First-principles data

When orthorhombic C1 Ca2 Co2 Si1 (Immm, orthorhombic) is calculated with r2SCAN, the states at the Fermi level per eV per atom of its element (Ca 3d) is 0.10, the states at the Fermi level per eV per atom of its element (Co 3d) is 0.36, the states at the Fermi level per eV per atom of its element (Si 3p) is 0.21 and the states at the Fermi level per eV per atom of its element (C 2p) is 0.19.
When AsSe6IF6 (P2/c) is calculated with r²SCAN+rVV10, the field gradient Vzz (As) is 0.96 ×10²¹ V/m², the field gradient's asymmetry (As) is 0.56, the quadrupole coupling size (As) is 7.25 MHz, the highest NQR line (As) is 3.81 MHz, the field gradient Vzz (I) is 142 ×10²¹ V/m² and the field gradient's asymmetry (I) is 0.06.
We ran r2SCAN on cubic Cu1 Pt6 Sn1 (Fm-3m, cubic) and found that its field gradient Vzz (Cu) is 0.00 ×10²¹ V/m² and its field gradient Vzz (Sn) is 0.00 ×10²¹ V/m².
When tetragonal Fr2 O2 Pt1 (I4/mmm, tetragonal) is calculated with r²SCAN+rVV10, the electron mass (in the ab plane) is 28 m_e.
When Ca2Al2Ge3 (C2/m) is calculated with r2SCAN, the bulk modulus is 56 GPa.
We ran r²SCAN+rVV10 on trigonal Ba1 Br6 Hg1 Np1 (P312, trigonal) and found that its site moments (Hg) is -0.04 μB and its site moments (Np) is 3.02 μB.
When C12H8Cl2CuN4 (P21/c) is calculated with HSE06, the sizes of the largest moments within atomic spheres (Cu) is 0.69 μB.
We ran r²SCAN shifted to the HSE06 gap on triclinic Cd1 K2 O10 Se2 (P-1, triclinic) and found that its refractive index at long wavelengths is 1.62, its electronic permittivity is 2.62, its refractive index at 589 nm is 1.64, its birefringence at long wavelengths is 0.057, its birefringence at 589 nm is 0.061 and its Abbe number is 48.
When orthorhombic Hf1 La1 Rh2 (Cmcm, orthorhombic) is calculated with r2SCAN, the unscreened plasma energy of free electrons is 4.04 eV, the least unscreened plasma energy over polarisations is 2.24 eV, the lowest plasmon is 12.00 eV, the plasmonic quality −ε1/ε2 at 633 nm is 0.05, the sunlight absorbed by an opaque piece is 44 % and the daylight through a 10 nm film is 29 %.
When trigonal La2 Pt6 Si1 (P-3m1, trigonal) is calculated with r2SCAN, the shear modulus is 49.0 GPa, the Young's modulus is 133 GPa, the Poisson ratio is 0.36, the density is 14.5 g/cm³, the hydrostatic bulk modulus is 158 GPa and the universal anisotropy index is 0.70.
When NbRhTe5 (Cmcm) is calculated with r²SCAN+rVV10, the resistivity times mean free path along worst axis is 53.6 ×10⁻¹⁶ Ω m².
We ran r²SCAN+U+rVV10 shifted to the HSE06 gap on tetragonal Cl5 Cr1 Rb2 (P4/mmm, tetragonal) and found that its refractive index at long wavelengths is 1.72, its electronic permittivity is 2.96, its refractive index at 589 nm is 1.76, its birefringence at long wavelengths is 0.007, its birefringence at 589 nm is 0.002 and its Abbe number is 21.
We ran HSE06 on tetragonal F8 Na2 Pa1 Sr1 (I-4m2, tetragonal) and found that its theoretical band gap is 3.18 eV.
When KNb4O6 (P4/mmm) is calculated with r2SCAN (remark: metallic, and in good metals electrons carry most of the heat), the bulk over shear modulus is 1.83, the longitudinal sound speed is 7.57 km/s, the transverse sound speed is 4.25 km/s, the mean sound speed is 4.73 km/s, the Debye temperature is 601 K and the minimum lattice thermal conductivity is 1.6 W/(m K).
We ran r2SCAN on tetragonal Mn1 Mo1 V4 (P4/mmm, tetragonal) and found that its reflectance (450 nm) is 54 %, its reflectance (550 nm) is 60 %, its reflectance (633 nm) is 61 % and its reflectance (650 nm) is 60 %.
We ran r2SCAN on orthorhombic Ag7 Au5 (Pmm2, orthorhombic) and found that its resistivity times mean free path along worst axis is 11.5 ×10⁻¹⁶ Ω m².
We ran r2SCAN on tetragonal Co4 Ge4 Sc1 Sn2 (I-42m, tetragonal) and found that its reflectance (450 nm) is 49 %, its reflectance (550 nm) is 52 %, its reflectance (633 nm) is 52 % and its reflectance (650 nm) is 52 %.
We ran r2SCAN on LaSc2Au3 (P4/mmm) and found that its shear modulus is 30.9 GPa, its Young's modulus is 84.0 GPa, its Poisson ratio is 0.36, its density is 10.6 g/cm³, its hydrostatic bulk modulus is 97.4 GPa and its universal anisotropy index is 0.69.
We ran r2SCAN on monoclinic Ge1 Ru2 Zn6 (C2/m, monoclinic) and found that its states at the Fermi level per eV per atom of its element (Ru 4d) is 0.89, its states at the Fermi level per eV per atom of its element (Zn 3d) is 0.010, its states at the Fermi level per eV per atom of its element (Ge 4s) is 0.052 and its states at the Fermi level per eV per atom of its element (Ge 4p) is 0.25.
When MgZn2MoN4 (I-42m) is calculated with r2SCAN, the electron effective mass is 0.69 electron masses.
We ran r²SCAN+U shifted to the HSE06 gap on monoclinic Cr2 Na3 O6 V1 (C2/m, monoclinic) and found that its refractive index at long wavelengths is 1.95, its electronic permittivity is 3.80, its refractive index at 589 nm is 1.99, its birefringence at long wavelengths is 0.175, its birefringence at 589 nm is 0.197 and its Abbe number is 30.
When triclinic cobalt(II) metavanadate is calculated with r²SCAN+U, the electron effective mass is 3.90 electron masses.
We ran r²SCAN+rVV10 on Na3EuBr6 (R3) and found that its hole mass (in the ab plane) is 3.3 m_e and its hole mass (along c) is 1.3 m_e.
We ran r²SCAN+rVV10 on tetragonal Be1 La2 Sb4 (P-4m2, tetragonal) and found that its electrons per atom (filled shells, Sb 5p) is 3.4 and its band centre from the Fermi level (filled shells, Sb 5p) is -2.47 eV.
We ran r²SCAN+rVV10 on Ca3RhBi2 (Pnma) and found that its mean Bader basin volume (Ca) is 15.7 Å³, its mean Bader basin volume (Rh) is 28.9 Å³ and its mean Bader basin volume (Bi) is 47.2 Å³.
When tetragonal Au1 Cu1 Ga2 Te4 (I-42m, tetragonal) is calculated with r²SCAN+rVV10, the field gradient Vzz (Cu) is -1.29 ×10²¹ V/m², the field gradient's asymmetry (Cu) is 0.00, the quadrupole coupling size (Cu) is 6.88 MHz, the highest NQR line (Cu) is 3.44 MHz, the field gradient Vzz (Ga) is 0.91 ×10²¹ V/m² and the field gradient's asymmetry (Ga) is 0.00.
We ran r2SCAN on tetragonal Al1 Nb1 Pd6 (P4/mmm, tetragonal) and found that its volume is 14.9 Å³ per atom.
When LaRh2Sn2 (P4/nmm) is calculated with r2SCAN, the formation energy is -0.81 eV per atom.
We ran r2SCAN on MoPd12In3 (P4/mmm) and found that its resistivity times mean free path along worst axis is 52.7 ×10⁻¹⁶ Ω m² and its spin polarisation of current is 1 %.
We ran r2SCAN on fluorite-type AuGa2 and found that its volume is 18.9 Å³ per atom. Measurements on it find a volume of 18.57 Å³/atom (diffraction).
We ran r²SCAN shifted to the HSE06 gap on trigonal B2 K3 O6 Y1 (P-3m1, trigonal) and found that its refractive index at 589 nm (across c) is 1.64 and its refractive index at 589 nm (along c) is 1.60.
We ran r2SCAN on Cr5Ir (Cmmm) and found that its mean interband ε2 from 800 to 2500 nm is 32.